compound & symmetry & case & functional & cell volume per atom [Å³/atom] & experiment \\
\hline
CsCl-type FeAl & - & +1% equibiaxial strain in (001) & DFT-PBE & 12.1 & unstrained FeAl (Pm-3m): volume = 12.32 Å³/atom (diffraction) \\
As8 C4 Ge1 Si1 & P$\bar{4}$3m & - & PET-OMAD-S (machine-learned potential) & 69.9 & - \\
Ge3 Pt1 S1 Se3 & R3m & - & DFT-PBE & 20.6 & - \\
Al3In & Pm-3m & -0.75% biaxial strain in the (111) plane & MACE-MPA-0 (machine-learned potential) & 18.7 & - \\
ordered Ge$_{0.5}$Si$_{0.5}$O$_{2}$ & F$\bar{4}$3m & - & PBEsol+U & 18.8 & - \\
TiIrO4 & Cmmm & +1% uniaxial strain along [001] & DFT (LDA) & 10.3 & - \\
Au2 Bi1 In1 Sb2 & R3m & - & PET-OMat-S (machine-learned potential) & 27.2 & - \\
N8 Si3 Zr3 & C2 & - & DFT-PBEsol & 11.8 & - \\